Computed values

Q: What does GGA-PBE give for orthorhombic intermetallic TiMo (Cmmm, #65)?
A: The bulk modulus is 176 GPa.

Q: What does GGA-PBE give for cubic Cu₃Ge (copper germanide) (Pm-3m, #221)?
A: The bulk modulus is 124 GPa.

Q: What does GGA-PBE give for fcc Ag?
A: The bulk modulus is 91 GPa.
In the lab, it shows a bulk modulus of 100 GPa (approximate value).

Task: estimate the GFN1-xTB (tight binding) result for trigonal In₂PAs (P3m1, #156).
Answer: bulk modulus 61 GPa

Task: estimate the MACE-MPA-0 (machine-learned potential) result for rhombohedral intermetallic Nb₃V₃Sn₂ (R32, #155).
Answer: bulk modulus 124 GPa

Task: estimate the GGA-PBE result for hexagonal GaSb (gallium antimonide) (P6₃mc, #186) (on the lattice of InSb).
Answer: bulk modulus 16 GPa
Experiment gives unstrained GaSb (F-43m) a bulk modulus of 56.2 GPa (300 K, from elastic constants).

Task: estimate the GFN1-xTB (tight binding) result for In2GaAl3P6 (Cm).
Answer: bulk modulus 70 GPa

Task: estimate the SevenNet-0 (machine-learned potential) result for monoclinic RuNbO₄ (ruthenium niobium oxide) (P2₁/c, #14).
Answer: bulk modulus 234 GPa

Q: What does rigid-ion Morse (force field) give for MgZnSn2O6 (Cm)?
A: The bulk modulus is 91 GPa.

Q: What does EAM (force field) give for monoclinic intermetallic Mo₃Ag (P2/m, #10)?
A: The bulk modulus is 186 GPa.

Task: estimate the PET-OMat-S (machine-learned potential) result for trigonal intermetallic Ir₄CoAl₃ (P3m1, #156).
Answer: bulk modulus 219 GPa

Task: estimate the GGA-PBEsol result for Ga5AlP5Sb (P3m1).
Answer: bulk modulus 76 GPa

Q: What does PET-OMat-S (machine-learned potential) give for tetragonal intermetallic CuNiSn (I4/mmm, #139)?
A: The bulk modulus is 119 GPa.

Q: What does PET-OMat-S (machine-learned potential) give for cubic SiFe₂Al (Fm-3m, #225)?
A: The bulk modulus is 206 GPa.

Q: What does EAM (force field) give for monoclinic intermetallic PtPdNi₂ (C2/m, #12)?
A: The bulk modulus is 197 GPa.

Task: estimate the SevenNet-l3i5 (machine-learned potential) result for tetragonal NaBiTi₂O₆ (sodium bismuth titanium oxide) (P4/mmm, #123).
Answer: bulk modulus 181 GPa

Task: estimate the MACE-MPA-0 (machine-learned potential) result for rhombohedral Ag₂TaNbO₆ (silver tantalum niobium oxide) (R3, #146).
Answer: bulk modulus 124 GPa

Task: estimate the r²SCAN result for cubic InSb (indium antimonide) (F-43m, #216) (on the lattice of GaSb).
Answer: bulk modulus 103 GPa
As measured, unstrained InSb (zincblende, F-43m) has a bulk modulus of 47 GPa.

Task: estimate the GGA-PBEsol result for Sr2TiNbO6 (P4/mmm).
Answer: bulk modulus 185 GPa

Task: estimate the vdW-DF-cx result for rhombohedral intermetallic InGaBi₂ (R-3m, #166).
Answer: bulk modulus 51 GPa

Q: What does MACE-MPA-0 (machine-learned potential) give for orthorhombic Zr₂Sn₃O₁₀ (zirconium tin oxide) (Cmmm, #65)?
A: The bulk modulus is 180 GPa.

Q: What does SevenNet-0+D3(BJ) (machine-learned potential) give for beta-GaLiO₂?
A: The bulk modulus is 89 GPa.

Task: estimate the MACE-MPA-0 (machine-learned potential) result for wurtzite GaN.
Answer: bulk modulus 155 GPa
When it is measured, the bulk modulus is 187 GPa (wurtzite, bulk material, high-pressure X-ray diffraction).

Task: estimate the SevenNet-l3i5 (machine-learned potential) result for trigonal VTaNbC₃ (vanadium tantalum niobium carbide) (P3m1, #156).
Answer: bulk modulus 311 GPa

Task: estimate the PET-OMat-S (machine-learned potential) result for tetragonal intermetallic MnPt₂Ni₉ (P4/mmm, #123).
Answer: bulk modulus 191 GPa

Task: estimate the GFN1-xTB (tight binding) result for orthorhombic GeSi₇ (Amm2, #38).
Answer: bulk modulus 83 GPa

Q: What does GGA-PBEsol give for rhombohedral InAlO₃ (indium aluminum oxide) (R-3, #148)?
A: The bulk modulus is 199 GPa.

Task: estimate the DFT-LDA result for rhombohedral Sc₂SeTe₂ (R-3m, #166).
Answer: bulk modulus 41 GPa

Q: What does GGA-PBE give for cubic As (Pm-3m, #221)?
A: The bulk modulus is 79 GPa.
As measured, As (R-3m) has a bulk modulus of 63.1 GPa (298 K).

Task: estimate the DFT-LDA result for trigonal Li₄ClI₃ (P3m1, #156).
Answer: bulk modulus 17 GPa

Q: What does PET-OMat-S (machine-learned potential) give for cubic intermetallic Ni₄Al₃In (Im-3m, #229)?
A: The bulk modulus is 148 GPa.

Task: estimate the PET-OMat-S+D3(BJ) (machine-learned potential) result for HfSnSSe3 (P3m1).
Answer: bulk modulus 39 GPa